Computed values

orthorhombic In$_{2}$Sc$_{3}$YN$_{6}$ (space group Pmmm, #47) by MACE-MPA-0 (machine-learned potential) → v$_{t}$ (polycrystal) 4.448 km/s, Debye temperature (elastic) 631.1 K
hexagonal TaN(11$\bar{2}$0) slab (space group P$\bar{6}$m2, #187), 5.8 Å thick by r2SCAN → DOS within ~0.2 eV of E$_{F}$ 0.541 states/eV per atom
orthorhombic Nb$_{2}$CN (space group Pmmn, #59), neutral antisite C on the N sublattice (CN), 32-atom supercell, elemental reference states by PET-OMAD-S (machine-learned potential) → energy of formation 1.1 eV
PdIn (space group Pm-3m), (110) surface, 6.9 Å film by PBEsol → DOS within ~0.2 eV of E$_{F}$ 0.512 states/eV per atom
chalcopyrite SnZnAs$_{2}$ (space group I$\bar{4}$2d, #122) by SCAN (remark: doubtful: the gap is so narrow that the bands may be crossed or inverted) → calculated electronic band gap 0.1 eV [measured: band gap 0.7 eV (polycrystal, thermal gap from Arrhenius slope of high-temperature conductivity)]
tetragonal RuHfSr$_{2}$O$_{6}$(100) slab (space group I4/m, #87), 5.6 Å thick by PW91 (remark: doubtful: it includes the strain energy of another functional's geometry) → surface energy 1.3 J/m^2
CdHgZnTe3 (space group P3m1), (11-20) surface, 4.5 Å film by HSEsol → electron affinity 3.2 eV
hexagonal Ge$_{3}$C(11$\bar{2}$0) slab (space group P$\bar{6}$m2, #187), 3.6 Å thick by PBEsol → WF 4.7 eV
monoclinic Al$_{2}$ScInO$_{6}$(001) slab (space group P2$_{1}$/c, #14), 10.3 Å thick by PBE → calculated electronic band gap 1.8 eV
orthorhombic MoW$_{4}$(010) slab (space group Fmmm, #69), 9.0 Å thick by EAM (force field) → surface energy 2.5 J/m^2
monoclinic InSe, two-dimensional (2D) nanosheet, 1 ML by HSE06 → ionization potential (IP) 5.9 eV
orthorhombic AlCuAsBr (space group I2$_{1}$2$_{1}$2$_{1}$, #24), biaxially strained by -1.6% in the ordered crystal's own (001) plane by LDA+U → calculated largest E$_{g}$ near the Fermi energy 0.952 eV, calculated occupied-unoccupied gap 0.952 eV
rhombohedral AlInAsSb(11$\bar{2}$0) slab (space group R3m, #160), 3.9 Å thick by PBE → surface energy 0.2 J/m^2
rhombohedral Ga$_{3}$TiO$_{6}$ (space group R3, #146) by PBEsol → ΔE$_{f}$ -2.2 eV per atom
gamma-AlLiO$_{2}$(001) slab, 6.3 Å thick by HSE06@PBE → electron affinity 2.2 eV
hexagonal Mo$_{3}$TiN$_{4}$ (space group P$\bar{6}$m2, #187), S at the N position (SN) (next to 3 Mo and 3 Ti), 25% S doping by LDA → DOS within ~0.4 eV of E$_{F}$ 0.442 states/eV per atom
PdTe, film, in (11$\bar{2}$0) orientation,, ca. 10 Å thick, outermost palladium exchanged for calcium by PBE → WF 3.9 eV
monoclinic In$_{2}$SbAs(010) slab (space group Cm, #8), 6.7 Å thick by r2SCAN → electron affinity 4.5 eV
orthorhombic Ga$_{3}$P$_{2}$As(100) slab (space group Imm2, #44), 5.8 Å thick by PBEsol+D3 → ionization potential (IP) 5.2 eV
orthorhombic NbYLa$_{2}$O$_{7}$ (space group Ama2, #40) by PBEsol (remark: doubtful: it includes the strain energy of another functional's geometry) → ΔE$_{f}$ -3.4 eV per atom
wurtzite HgTe(10$\bar{1}$0) slab, 12.0 Å thick by HSE03 → electron affinity 4.3 eV [measured: HgTe (F-43m): electron affinity 5.5 eV]
monoclinic Nb$_{3}$TaAsP$_{3}$(010) slab (space group Cm, #8), 5.0 Å thick by optB88-vdW → WF 4.6 eV
monoclinic Au$_{3}$Pt(010) slab (space group C2/m, #12), 8.5 Å thick by PBEsol → surface energy 1.5 J/m^2
rock-salt PbTe(001) slab, 16.1 Å thick by rev-vdW-DF2 → ionization potential (IP) 4.7 eV [measured: PbTe (Fm-3m): ionisation energy 5 eV (photoemission threshold)]
rhombohedral CoPtOSe (space group R3m, #160) by PBEsol → V/N 13 A^3/atom
orthorhombic HgCuLiI$_{4}$ (space group P222, #16) by SCAN (remark: doubtful: it includes the strain energy of another functional's geometry) → ΔE$_{f}$ -0.7 eV per atom
LiOH, neutral Li-site vacancy (VLi) in a sheet, supercell size: 24 atoms by PBE+D3(BJ) → electron affinity 4.6 eV
Ga3AlO6 (space group Cm), Pb substituting for Ga (site 2 of 3), 1 in 9 by HSE06 (remark: doubtful) → calculated largest E$_{g}$ near the Fermi energy 1.353 eV, total magnetic moment per cell 1 Bohr magnetons [measured: Al0.5Ga1.5O3 (alloy, monoclinic beta, C2/m): band gap 5.15 eV (film, XPS energy loss onset)]
hexagonal InTiZrN (space group P$\bar{6}$m2, #187), Cd at the In position (CdIn) (next to 6 In and 6 Ti), substitution level 1/8 by PBE → DOS within ~0.4 eV of E$_{F}$ 0.486 states/eV per atom
TaSiC2 (space group R3m), neutral C vacancy (next to 3 Si and 1 Ta), 28-atom cell by PBE → DOS within ~0.4 eV of E$_{F}$ 0.342 states/eV per atom
trigonal TaWS$_{2}$Se$_{2}$ (space group P3m1, #156), neutral antisite W on the Ta sublattice (WTa), supercell size: 24 atoms by PBE+D3(BJ) → DOS within ~0.4 eV of E$_{F}$ 0.289 states/eV per atom
trigonal MoWNb(11$\bar{2}$0) slab (space group P3m1, #156), 11.2 Å thick by r2SCAN → WF 4.5 eV